[r²SCAN] ZrSi2O6 [C222], at 3 GPa: longest center-to-vertex distance in the O coordination polyhedron = 1.609 Å, (V − V_0)/V_0 = -2.838 %
[PBE] B1 sodium fluoride, +2% uniaxial strain along [110]: strain energy = 0.968 meV/atom, uniaxial stress (tension positive) = 1.358 GPa
[PBE] TaMn2 [P63/mmc]: electronic DOS in a window of about ±0.4 eV centered on the Fermi energy = 1.387 states/eV per atom, near-E_F spin polarization = 0.58 %
[PBEsol] cesium vanadium lead chloride Cs2VPbCl6 [Fm-3m, cubic]: Hill-averaged shear modulus G_H = 14.68 GPa, VRH Young's modulus = 38.32 GPa, elastic tensor component C11 = 69.83 GPa, elastic tensor component C12 = 14.21 GPa, elastic tensor component C44 = 9.29 GPa, maximum local spin moment = 2.541 μ_B
[CHGNet 0.3.0 (machine-learned potential)] cubic cesium lead bromide [Pm-3m, cubic], +2% uniaxial strain along [110]: strain energy = 0.281 meV/atom, uniaxial stress (tension positive) = 0.090 GPa
[PET-MAD-S 1.6+D3(BJ) (machine-learned potential)] NaInO2 [R-3m], at 5 GPa: average volume per atom = 12 Å^3/atom
[PBEsol] molybdenum disulfide, free-standing 2D crystal, +4% biaxial strain in its plane: IP = 5.8 eV
[PBE0@PBE] monoclinic GaAlO3 [C2/m, monoclinic], +1.5% biaxial strain in the (001) plane: calculated minimum direct band gap = 5.769 eV [observed: GaAlO3 (alloy, R-3c): band gap 6.45 eV (film, XPS energy-loss onset)]
[LDA] intermetallic Au3Sn [P-6m2, hexagonal] (remark: without LO-TO splitting): highest-frequency Γ mode without LO–TO splitting = 142 cm⁻¹
[Tersoff (force field)] silica [Pna21, orthorhombic], +2.4% uniaxial strain along [001]: average volume per atom = 16 Å^3/atom [observed: unstrained SiO2 (P3221): volume 12.55 Å³/atom (diffraction)]
[MACE-MPA-0 (machine-learned potential)] tantalum niobium vanadium oxide TaNbV2O10 [Pm, monoclinic]: incompressibility = 113 GPa
[WC] Cu2In2HfSnO8 [Imm2]: electronic DOS in a window of about ±0.4 eV centered on the Fermi energy = 0.308 states/eV per atom, near-E_F spin polarization = -30.75 %, maximum local spin moment = 0.142 μ_B
[PBEsol] Mg4GeSnO8 [P3m1, trigonal]: formation energy = -2.3 eV/atom
[MACE-MPA-0 (machine-learned potential)] lanthanum lead tin oxide La2PbSnO6 [R-3, rhombohedral], +1.2% uniaxial strain along [11-20]: strain energy = 0.868 meV/atom, uniaxial stress (tension positive) = 1.399 GPa
[CHGNet 0.3.0 (machine-learned potential)] Fe5Co4Pd [P4/mmm], -2% biaxial strain in the (001) plane: average volume per atom = 12 Å^3/atom
[PBE] scandium gallium oxide ScGaO3 [R3c, rhombohedral]: average volume per atom = 11 Å^3/atom
[PBEsol] RbScOSe [Pmm2]: electron band mass = 0.42 mₑ
[PBEsol] SrCu2Ga [R-3m], -1% uniaxial strain along [0001]: electronic DOS in a window of about ±0.2 eV centered on the Fermi energy = 0.487 states/eV per atom, Fermi-surface average of v_F = 6.120 10⁵ m/s, strain energy = 0.634 meV/atom, uniaxial stress (tension positive) = -0.904 GPa
[PBE] titanium tantalum carbide TiTaC [R3m, rhombohedral]: electronic DOS in a window of about ±0.2 eV centered on the Fermi energy = 0.695 states/eV per atom, Fermi-surface average of v_F = 3.500 10⁵ m/s
[PBEsol] yttrium strontium titanium oxide Y2SrTiO6 [R32, rhombohedral]: average volume per atom = 15 Å^3/atom
[GLLB-SC] InPS4 [I-4]: electron band mass = 0.48 mₑ
[TASK] PbZnNCl [P3m1, trigonal], -1.5% biaxial strain in the (0001) plane (remark: doubtful): electron band mass = 0.36 mₑ
[rigid-ion Morse (force field)] strontium zirconium titanium oxide Sr2ZrTiO6 [I4/m, tetragonal], -0.75% uniaxial strain along [110]: average volume per atom = 13 Å^3/atom
[r²SCAN] iridium nickel silicide IrNi3Si4 [Cc, monoclinic]: electronic DOS in a window of about ±0.4 eV centered on the Fermi energy = 0.261 states/eV per atom